Task: estimate the EAM (force field) result for Co₃CuAl₂ [P3m1, no. 156] (remark: doubtful: it relaxed to a cell whose proportions differ from the given one's by over 8%).
Answer: arithmetic mean of the Voigt and Reuss shear moduli 35.02 GPa, Hill Young's modulus EH 92.90 GPa, c11 147.2 GPa, c12 64.56 GPa, c13 51.89 GPa and c33 172.3 GPa

Task: estimate the PET-OMat-S (machine-learned potential) result for Co₂NiPtCu₆ [Pm, no. 6].
Answer: arithmetic mean of the Voigt and Reuss shear moduli 65.05 GPa, Hill Young's modulus EH 172.8 GPa, maximum zone-centre phonon frequency ω_max of the modelled cell 272.7 cm-1, excess enthalpy over a mechanical mixture of R3m CoNiCu₃ and R3m CoPtCu₃ -19.34 meV per atom, Poisson's ratio (Hill) 0.328 and polycrystalline longitudinal sound velocity 4.931 km/s

Task: estimate the PET-MAD-S 1.6 (machine-learned potential) result for VWGe₄ [C2/m, no. 12].
Answer: arithmetic mean of the Voigt and Reuss shear moduli 132.3 GPa, Hill Young's modulus EH 309.7 GPa, Poisson's ratio (Hill) 0.170, polycrystalline longitudinal sound velocity 5.802 km/s, transverse acoustic velocity vT in polycrystalline form 3.658 km/s and Debye temperature from elastic constants 489.3 K

Q: What does GFN1-xTB (tight binding) give for InGa₅BAs₇ [R3m, no. 160]?
A: The arithmetic mean of the Voigt and Reuss shear moduli is 24.67 GPa, the Hill Young's modulus EH is 65.74 GPa, the c11 is 93.76 GPa, the c12 is 55.32 GPa, the c13 is 40.91 GPa and the c33 is 128.3 GPa.

Task: estimate the EAM (force field) result for Ti₈CuNi₂Pt [I4/mmm, no. 139].
Answer: arithmetic mean of the Voigt and Reuss shear moduli 32.12 GPa, Hill Young's modulus EH 88.48 GPa, maximum zone-centre phonon frequency ω_max of the modelled cell 288.1 cm-1, Poisson's ratio (Hill) 0.377, polycrystalline longitudinal sound velocity 4.952 km/s and transverse acoustic velocity vT in polycrystalline form 2.199 km/s

Task: estimate the PET-OMat-S (machine-learned potential) result for Co₆AgCu₇ [Amm2, no. 38].
Answer: arithmetic mean of the Voigt and Reuss shear moduli 47.46 GPa, Hill Young's modulus EH 129.1 GPa and Poisson's ratio (Hill) 0.360

Task: estimate the PET-OMAD-S (machine-learned potential) result for La₂Rh₂Zn [C2/c, no. 15].
Answer: arithmetic mean of the Voigt and Reuss shear moduli 16.21 GPa, Hill Young's modulus EH 45.80 GPa, Poisson's ratio (Hill) 0.412, polycrystalline longitudinal sound velocity 3.562 km/s, transverse acoustic velocity vT in polycrystalline form 1.375 km/s and Debye temperature from elastic constants 167.6 K

Task: estimate the PET-OMat-S (machine-learned potential) result for ScCoH3 [Cmcm].
Answer: arithmetic mean of the Voigt and Reuss shear moduli 62.42 GPa, Hill Young's modulus EH 158.3 GPa, Poisson's ratio (Hill) 0.268, polycrystalline longitudinal sound velocity 6.573 km/s, transverse acoustic velocity vT in polycrystalline form 3.700 km/s and Debye temperature from elastic constants 618.4 K

Q: What does DFT-HSE06 give for CaCu₃Ge₄O₁₂ [Im3̄, no. 204]?
A: The arithmetic mean of the Voigt and Reuss shear moduli is 141.7 GPa, the Hill Young's modulus EH is 354.6 GPa, the c11 is 432.6 GPa, the c12 is 140.2 GPa, the c44 is 138.8 GPa and the largest atomic spin magnetic moment is 0.754 Bohr magnetons.
As measured, CaCu3Ge4O12 (Im-3) has an ordered moment of 1.1 μB (polycrystal, for Cu, 5 K, SQUID saturation magnetization per Cu).

Task: estimate the PET-MAD-S 1.6 (machine-learned potential) result for antifluorite beryllium carbide.
Answer: arithmetic mean of the Voigt and Reuss shear moduli 222.7 GPa, Hill Young's modulus EH 470.9 GPa, c11 539.1 GPa, c12 -3.64 GPa, c44 195.2 GPa and Poisson's ratio (Hill) 0.057
In the lab, it shows a Young's modulus of 314.4 GPa (CaF2 type) and a Poisson's ratio of 0.1.

Task: estimate the MACE-MPA-0 (machine-learned potential) result for Sr₂IrZn [R3m, no. 160].
Answer: arithmetic mean of the Voigt and Reuss shear moduli 12.34 GPa, Hill Young's modulus EH 31.86 GPa, c11 72.28 GPa, c12 34.38 GPa, c13 7.08 GPa and c33 26.72 GPa

Q: What does Stillinger-Weber (force field) give for ZnCd₂Hg₄STe₆ [Cm, no. 8]?
A: The arithmetic mean of the Voigt and Reuss shear moduli is 17.99 GPa, the Hill Young's modulus EH is 47.80 GPa, the maximum zone-centre phonon frequency ω_max of the modelled cell is 342.0 cm-1, the excess enthalpy over a mechanical mixture of Cm Cd₃Hg₄STe₆ and Cm Zn₃Hg₄STe₆ is -2.270 meV per atom, the Poisson's ratio (Hill) is 0.329 and the polycrystalline longitudinal sound velocity is 3.150 km/s.